Calculated properties

Ba3BeN2Se in P4/mmm
functional: HSE
energy of formation: -0.92 eV/atom

RhCo3Al4 in P4/mmm, no. 123
functional: HSE
elastic constant C33: 382.7 GPa
elastic constant C44: 148.2 GPa
Poisson's ratio (Hill average): 0.223
longitudinal speed of sound in a polycrystal: 7.548 km/s
transverse speed of sound in a polycrystal: 4.505 km/s
elastic Debye temperature: 655.3 K

delta-gallium oxide
functional: OFR2
energy of formation: -1.93 eV/atom
experimental value: Ga2O3 (C2/m): formation enthalpy = -1105 kJ/mol

ordered Rb0.5K0.5ZnSb in P-3m1, no. 164
functional: vdW-DF3-opt2
volume: 31.5 Å³/atom

MoRuNiAl in F-43m, no. 216, cell parameters taken from TiRuNiAl
functional: HISS
calculated band gap: 0.00 eV

HfZrN2O in I4mm, no. 107
functional: GGA-PBEsol
lowest optical phonon at the zone centre (negative if imaginary): 167.2 cm⁻¹

AcHgO6I in P312, no. 149, (0001)-plane biaxial strain: +3%
functional: r²SCAN
remark: without LO-TO splitting
top optical phonon: 688 cm-1

SrNiSn2Ge in I4mm, no. 107
functional: GGA-PBEsol
bulk modulus: 71 GPa

Li2TeIBr5 in Cm
functional: optB88-vdW
calculated band gap: 1.78 eV

Na2Ga2OSe3 in C2, no. 5, +1% strain applied along the [010] axis
functional: PBEsol+D3(BJ)
calculated band gap: 1.66 eV

NiPt2Se6 in R-3, no. 148
functional: r2SCAN+D3(BJ)
energy of formation: -0.40 eV/atom

chalcopyrite zinc germanium arsenide in I-42d, no. 122
functional: HSE
calculated band gap: 1.05 eV
experimental value: band gap = 1.15 eV (chalcopyrite, at Γ)

ordered W0.5Mo0.5Si0.5Ge1.5 in Cm, no. 8, -1% strain applied along the [100] axis
functional: PBEsol+DMFT
largest lasting moment of a d shell in the paramagnet: 0.000 μB
largest instantaneous moment of a d shell: 1.695 μB
mass enhancement of the quasiparticles: 1.030

YTlSe2 in R-3m, no. 166
functional: r²SCAN
calculated band gap: 1.57 eV

ZrAl3-type Pd3In in I4/mmm, no. 139, under biaxial strain of +2% in the (100) plane, other dimensions fixed
functional: r²SCAN
lowest optical phonon at the zone centre (negative if imaginary): 85.53 cm⁻¹

Ti2MoSi in P42/mmc, no. 131
functional: PET-OMAD-S (machine-learned potential)
bulk modulus: 165 GPa

Ti2TaNb3 in Cmmm
functional: revTPSS
density of states within about 0.2 eV of the Fermi level: 1.727 states/eV per atom

CsGeH3 in R3m, no. 160
functional: GGA-PBEsol
elastic constant C13: 6.18 GPa
elastic constant C33: 29.07 GPa
elastic constant C44: 5.82 GPa
Poisson's ratio (Hill average): 0.268
longitudinal speed of sound in a polycrystal: 2.354 km/s
transverse speed of sound in a polycrystal: 1.325 km/s

CsI2 in C2/m, no. 12, sheared by +2.25% between the [010] and [100] axes
functional: HSE
remark: without LO-TO splitting
top optical phonon: 170 cm-1

V2WB6 in R-3m, no. 166
functional: PET-OMat-S (machine-learned potential)
energy of formation: -0.53 eV/atom

MoSi2-type Au2Al in I4/mmm, no. 139, (001)-plane biaxial strain: +1%
functional: PBEsol+SOC
volume: 16.2 Å³/atom

monoclinic AgCNS, at 4 GPa
functional: MN15
calculated band gap: 4.74 eV
experimental value: AgCNS (C2/c): band gap = 3.4 eV (powder, nanostructure, diffuse reflectance)

TaV2Mo5 in I4/mmm, no. 139, cell parameters taken from TaNb2Mo5
functional: r²SCAN
lowest optical phonon at the zone centre (negative if imaginary): 122.9 cm⁻¹

ordered Mg0.2Cd0.4Zn0.4Te in R3m, no. 160
functional: GGA-PBEsol
volume: 31.4 Å³/atom